1. RaHfO3 [Pm-3m]: DFT-LDA (remark: without LO-TO splitting) highest zone-center phonon 504 cm-1
2. WMo2Se2Te4 [P-6m2], -3% isotropic strain within the (0001) plane: rVV10 (remark: without LO-TO splitting) highest zone-center phonon 283 cm-1
3. Sb2Se2Te [R-3m], +4.5% shear strain between [11-20] and [0001]: HSE06+D3 (remark: without LO-TO splitting) highest zone-center phonon 206 cm-1
4. SrCaBi4O8 [Cm]: PET-OMAD-S+D3(BJ) (machine-learned potential) (remark: without LO-TO splitting) highest zone-center phonon 652 cm-1
5. SnGe2Si2 [R3m]: DFT (r2SCAN) (remark: without LO-TO splitting) highest zone-center phonon 392 cm-1
6. carbon [R-3m], +2.4% shear, axes [1-100] and [0001]: rVV10 (remark: doubtful: the k-mesh, or the interpolation on it, may be too coarse; without LO-TO splitting) highest zone-center phonon 1564 cm-1 [experiment: unstrained C (diamond, Fd-3m): highest zone-centre phonon = 1332 cm⁻¹ (single crystal, T2g, Raman)]
7. Zn3Al [C2/m], -1% isotropic strain within the (010) plane: SevenNet-0 (machine-learned potential) (remark: without LO-TO splitting) highest zone-center phonon 207 cm-1
8. NbMo3Se8 [P-6m2]: GFN1-xTB (tight binding) (remark: doubtful: it relaxed to a cell whose proportions differ from the given one's by over 8%; without LO-TO splitting) highest zone-center phonon 295 cm-1
9. InGa3AlP5 [Imm2]: DFT (PBEsol) (remark: without LO-TO splitting) highest zone-center phonon 444 cm-1
10. L12 Ag3In, +1.8% shear, axes [110] and [001]: DFT (PBEsol) (remark: without LO-TO splitting) highest zone-center phonon 159 cm-1
11. wurtzite-derived Zn3MoN4, -3% biaxial strain parallel to (001), zero out-of-plane strain: DFT (r2SCAN) (remark: without LO-TO splitting) highest zone-center phonon 882 cm-1
12. Sc3In3Ga2N8 [P2/m], -1.2% biaxial strain in the (010) plane: DFT (PBEsol) (remark: without LO-TO splitting) highest zone-center phonon 642 cm-1
13. SrPdSb [P-6m2], [1-100] axis strained uniaxially by +3%: hybrid DFT (HSE06) (remark: without LO-TO splitting) highest zone-center phonon 193 cm-1
14. MgPtCuGa [F-43m]: PET-OMAD-S (machine-learned potential) (remark: without LO-TO splitting) highest zone-center phonon 298 cm-1
15. TaMo2S2Se4 [P3m1]: rVV10 (remark: without LO-TO splitting) highest zone-center phonon 356 cm-1
16. TlI [Fm-3m]: PET-MAD-S 1.6 (machine-learned potential) (remark: without LO-TO splitting) highest zone-center phonon 53 cm-1 [experiment: TlI (CsCl type, Pm-3m): zone-centre TO phonon = 52 cm⁻¹]
17. MnAl5 [P-62m], +0.5% isotropic strain within the (0001) plane: DFT (PBEsol) (remark: without LO-TO splitting) highest zone-center phonon 417 cm-1
18. Cs4BeSb2 [R-3m]: BEEF-vdW (remark: without LO-TO splitting) highest zone-center phonon 669 cm-1
19. Ga3Al3TeSe2S3 [P31m], +2% biaxial strain in the (0001) plane, other dimensions held: rVV10 (remark: without LO-TO splitting) highest zone-center phonon 382 cm-1
20. AsCu3 [Pm-3m], at a pressure of 3 GPa: DFT-LDA (remark: without LO-TO splitting) highest zone-center phonon 222 cm-1
21. SnSi3Ge4 [P3m1]: PET-MAD-S 1.6 (machine-learned potential) (remark: without LO-TO splitting) highest zone-center phonon 462 cm-1
22. pyrite-type platinum diarsenide: DFT (r2SCAN) (remark: without LO-TO splitting) highest zone-center phonon 288 cm-1
23. BTeF [P3m1]: PET-MAD-S 1.6+D3(BJ) (machine-learned potential) (remark: without LO-TO splitting) highest zone-center phonon 1161 cm-1
24. Mg3CuGa2Al3 [P-62m]: SevenNet-0 (machine-learned potential) (remark: without LO-TO splitting) highest zone-center phonon 269 cm-1
25. Ti2Nb2CN3 [Amm2]: DFT (PBEsol) (remark: without LO-TO splitting) highest zone-center phonon 621 cm-1
26. CaBePH [P3m1]: DFT (PBEsol) (remark: without LO-TO splitting) highest zone-center phonon 1389 cm-1
27. hexagonal zirconium monoxide, +1.6% axial strain along [1-100] at fixed cross-section: DFT (PBEsol) (remark: without LO-TO splitting) highest zone-center phonon 516 cm-1
28. CuSi2 [P4/mmm]: hybrid DFT (HSE06) (remark: without LO-TO splitting) highest zone-center phonon 346 cm-1
29. high-pressure clinoenstatite (magnesium metasilicate), at a pressure of 2 GPa: rigid-ion Morse (force field) (remark: without LO-TO splitting) highest zone-center phonon 945 cm-1 [experiment: MgSiO3 (R-3) at ambient pressure: highest zone-centre phonon = 802 cm⁻¹ (powder, 293 K, Raman spectroscopy)]
30. stibnite antimony trisulfide: PET-OMat-S+D3(BJ) (machine-learned potential) (remark: without LO-TO splitting) highest zone-center phonon 324 cm-1
31. Ba2Sn [I4/mmm]: hybrid DFT (HSE06) (remark: doubtful: it relaxed to a cell whose proportions differ from the given one's by over 8%; without LO-TO splitting) highest zone-center phonon 95 cm-1
32. InGaPSb [P2_1/m]: hybrid DFT (HSE06) (remark: without LO-TO splitting) highest zone-center phonon 330 cm-1